DFT results

According to r2SCAN, tetragonal YB2C2 in P4/mbm has a minimum over directions of the phonon-limited resistivity ρ at 300 K (r2SCAN, with SOC correction if any) of 16.70 μΩ-cm.
At the Boltzmann equation in PET-OMat, on a structure that the potential relaxed and DFT didn't level, Gd2Mo3O12 in C2/c (temperature: 300) (remark: without scattering by spins) shows a directionally averaged lattice contribution to the thermal conductivity at 300 K (MLFF + BTE) of 1.93 W/(m·K), a largest principal value of the lattice thermal conductivity tensor at 300 K (machine learning interatomic potential, phonon BTE) of 2.18 W/(m·K), a lowest principal lattice thermal conductivity (LTC) at 300 K from a phonon BTE calculation with a machine learning potential (MLP) of 1.73 W/(m·K), a max/min LTC anisotropy at 300 K (MLIP-BTE) of 1.26, an orientation-averaged phonon thermal conductivity at 300 K excluding phonon-isotope scattering (BTE with MLIP force constants) of 1.94 W/(m·K) and a 300 K lattice thermal conductivity (LTC) along a from the Peierls–Boltzmann equation using a machine-learned potential of 2.17 W/(m·K).
At the r2SCAN+rVV10 level, trigonal LiSn4Te7 in P-3m1 shows a modulus of elasticity in shear of 14 GPa and an E of 37 GPa.
At the HSE06 level, monoclinic PbNb2O6 in C2/c shows an atomic volume of 13.2 Å^3/atom. Experimentally, PbNb2O6 (R3m) has a volume of 13.62 Å³/atom (diffraction).
According to r2SCAN with the coupling to phonons, hexagonal BaCaCd4 in P6/mmm has a γ (r2SCAN) of 21.72 mJ/(mol K²).
According to r2SCAN+rVV10, rhombohedral Mg3WO6 in R-3 has an atomic volume of 10.8 Å^3/atom.
According to r2SCAN, orthorhombic Mg5Se4S in Immm has an aa component of the lattice thermal conductivity tensor at 300 K (BTE with r2SCAN force constants) of 6.43 W/(m·K), a lattice thermal conductivity along the b axis at 300 K (BTE, r2SCAN) of 5.62 W/(m·K), a c-axis phonon thermal conductivity κ_ph at T = 300 K (Boltzmann transport equation, r²SCAN meta-GGA) of 5.16 W/(m·K), a Λ at κ_cum/κ_L = 0.5 (r2SCAN phonon BTE, 300 K) of 137.6 nm, an average LTC at 300 K excluding isotope scattering, from r2SCAN Boltzmann transport calculations of 5.82 W/(m·K) and a four-phonon contribution to the total scattering rate of heat-carrying phonons at 300 K (BTE, r2SCAN) of 10.9 %.
At the r2SCAN0 level, orthorhombic BaY2O4 in Pnma shows a clamped-ion dielectric permittivity ε(∞) of 3.65, a lowest Γ-point optical vibrational wavenumber of 58 cm⁻¹ and a wavenumber of the highest vibrational mode at the Brillouin zone center with TO–LO splitting of 603 cm⁻¹.
According to Boltzmann equation in the hybrid HSE06, with B's mass set to 32, orthorhombic YWB4 in Pbam (temperature: 300, mass of: B, mass: 32.0) has an average lattice thermal conductivity at 300 K from the Boltzmann transport equation (HSE06, mass of one element changed) of 23.95 W/(m·K), a largest eigenvalue of the κ_l tensor at 300 K (Peierls–Boltzmann equation, HSE06, mass of one species rescaled) of 28.08 W/(m·K), a lattice thermal conductivity along the least conductive direction at 300 K (BTE, HSE06, atomic mass of one element changed) of 20.34 W/(m·K), a κ_L,max/κ_L,min at 300 K (HSE06 phonon BTE, mass of one element altered) of 1.38, an average κ_L without isotope scattering at 300 K (HSE06 BTE, one element's mass modified) of 25.40 W/(m·K) and a HSE06-BTE average phonon linewidth normalized by frequency at 300 K with mass substitution on one element of 0.32 %.
According to r2SCAN+rVV10, the (110) surface of NbBr4 in C2/m has a surface energy σ of 0.25 J/m2.
At the r2SCAN level, the (10-10) surface of CsMnH3 in P63/mmc shows a surface energy σ of 0.20 J/m2.
At the r2SCAN level, monoclinic RhV2S4 in C2/m shows an absorption length at 30.4 nm (TDDFT) of 36.4 nm, an absorption length at 58.4 nm (TDDFT) of 7.8 nm, a TDDFT reflectance at 30.4 nm of 0.30 % and a TDDFT reflectance at 58.4 nm of 27.1 %.